Crystal, Symmetry, Case, Functional, Remark, Result, measured
ilmenite-type NaNbO3, R-3, "(10-11) surface, 4.5 Å film", r2SCAN, -, ionization potential (IP) 6.81 eV, -
monoclinic Co₅Cu, No. 8, -, MACE-MPA-0 (machine-learned potential), -, bulk modulus B 179 GPa, -
WC-type MoN, -, -, LDA, -, mean density of states in a window of roughly ±0.4 eV centred on EF 0.521 states/eV per atom, -
Hf4S3Te5, -, sheet, r2SCAN, -, calculated VBM–CBM gap 0.00 eV, -
tetragonal Ba₂ZrNbO₆, No. 123, "N substituting for O (next to 2 Nb), 1/24 substitution", r2SCAN, -, mean density of states in a window of roughly ±0.4 eV centred on EF 0.176 states/eV per atom, -
trigonal In₅GaP₃As₃, No. 156, "Ge substituting for In (site 4 of 5), 1/20 substitution", PBE+D3(BJ), doubtful: it includes the strain energy of another functional's geometry, energy of substitution 1.00 eV, -
orthorhombic CsRbSiBrI₅, No. 44, "(010) surface, 15.9 Å thick layer", PBEsol, -, ionization potential (IP) 5.59 eV, -
orthorhombic Fe₂Co, No. 69, "(001) surface, 12.1 Å thick layer", PW91, -, mean density of states in a window of roughly ±0.2 eV centred on EF 0.789 states/eV per atom; spin polarization around the Fermi energy -51.78 %; maximum local spin moment 2.710 μB, -
trigonal ordered W₀.₅Mo₀.₅N, No. 156, "(112̄0) surface, 8.8 Å thick layer", PBEsol, doubtful: it includes the strain energy of another functional's geometry, surface energy γ 1.58 J m-2, -
TlSe-type InTlTe2, I4/mcm, -, SevenNet-0 (machine-learned potential), doubtful: it relaxed to a cell whose proportions differ from the given one's by over 8%, atomic volume 30.6 Å³/atom, volume = 32.38 Å³/atom (diffraction)
GeSiO4, P21/c, -, PBE, -, minimum interatomic distance 1.768 Å, -
TiSn3S7Se, -, sheet, revPBE, -, E_vac − E_CBM 5.80 eV, -